First-principles data

| crystal | space group | system | method | remark | result | observed |
|---|---|---|---|---|---|---|
| rhombohedral NiPtF6 | R-3, rhombohedral | - | DFT-PBEsol | - | V/N 12 A^3/atom | volume = 12.00 Å³/atom (diffraction) |
| tetragonal ZrNbSn | I4/mmm, tetragonal | - | WC | - | calculated band gap 0.0 eV | - |
| tetragonal MgZrZn | P4/nmm, tetragonal | - | HISS+SOC | - | density of states N(E) averaged over approximately EF ± 0.2 eV 0.512 states/eV per atom | - |
| φ-AgIn2 | - | biaxially strained by -3% in the (001) plane, cell otherwise fixed | DFT-r2SCAN | without LO-TO splitting | top zone-centre optical mode 180 cm-1 | - |